With HSE12, we obtain for ScNbV4 (F-43m) a calculated VBM–CBM gap of 0.00 eV.

With DD-r2SCANH+SOC, we obtain for BaCaZnS3 (Cmcm) a calculated VBM–CBM gap of 3.80 eV.

With r²SCAN, we obtain for AgCl (P63mc) a calculated VBM–CBM gap of 1.61 eV. Measurements on AgCl (Fm-3m) find a band gap of 3.27 eV (indirect).

With r²SCAN, we obtain for K2MoOF5 (I4mm) a calculated VBM–CBM gap of 1.65 eV.

With r2SCAN+SOC, we obtain for SnSi4C (Imm2, No. 44) (at 12 GPa) a calculated VBM–CBM gap of 0.00 eV.

With HSE, we obtain for rhombohedral KNbO3 (R3m) (+3% shear strain between [11-20] and [1-100]) a calculated VBM–CBM gap of 3.70 eV.

With evGW0@PBEsol, we obtain for IrCuK2H6 (P-3m1, No. 164) (+1% biaxial strain in the (0001) plane) a calculated VBM–CBM gap of 3.74 eV.

Calculations on In2Ga5As7 (R3m) (on the lattice of In2Ga5P7) with PBE0 yield a calculated VBM–CBM gap of 1.99 eV.

Calculations on Ga3Y4Ag (P4/mmm, No. 123) with HSE yield a calculated VBM–CBM gap of 0.00 eV.

With SOGGA, we obtain for BiTeF (P63mc, No. 186) (+1% biaxial strain in the (0001) plane) a calculated VBM–CBM gap of 1.08 eV.

Calculations on AlRuMo2 (P4mm, No. 99) with HSE yield a calculated VBM–CBM gap of 0.00 eV.

Calculations on AuCa2Sb (P4/mmm, No. 123) with HISS+SOC yield a calculated VBM–CBM gap of 0.00 eV.

With HSE, we obtain for Al5In3P6As2 (R3m, No. 160) (on the lattice of In3Al5P6Sb2) a calculated VBM–CBM gap of 1.41 eV.

Calculations on wolframite-type MgWO4 (P2/c) (+1% biaxial strain in the (001) plane) with r²SCAN yield a calculated VBM–CBM gap of 3.79 eV. Experiment gives unstrained MgWO4 (P2/c) a band gap of 4.95 eV (77 K, excitation threshold of thermally stimulated luminescence).

Calculations on ZrBi2CaO6 (R3, No. 146) (at 4.5 GPa) with r²SCAN yield a calculated VBM–CBM gap of 3.55 eV.

Calculations on Mo2NbSi6 (C222, No. 21) (-2% biaxial strain in the (001) plane) with GGA-PBEsol yield a calculated VBM–CBM gap of 0.00 eV.

With PBEsol+DMFT, we obtain for Ir3Ru3MoTa (P-6m2, No. 187) a calculated VBM–CBM gap of 0.00 eV.

Calculations on ZnPd6Hf (P4/mmm, No. 123) with HSE yield a calculated VBM–CBM gap of 0.00 eV.

With TASK, we obtain for Mg2HgZn3Se6 (P3m1) a calculated VBM–CBM gap of 1.72 eV.

With DD-r2SCANH, we obtain for AlInO2 (I4mm) (+1% uniaxial strain along [110]) a calculated VBM–CBM gap of 4.24 eV.

Calculations on Zn4KSb3 (P4/mmm, No. 123) with r²SCAN yield a calculated VBM–CBM gap of 0.00 eV.

Calculations on Hf2SSe2Te (P3m1, No. 156) with HSEsol yield a calculated VBM–CBM gap of 0.00 eV.

With HSE, we obtain for Ti4WC5 (P-6m2, No. 187) a calculated VBM–CBM gap of 0.00 eV.

Calculations on Zn3CuTe4 (P-43m, No. 215) (+1% biaxial strain in the (110) plane) with r²SCAN yield a calculated VBM–CBM gap of 0.00 eV.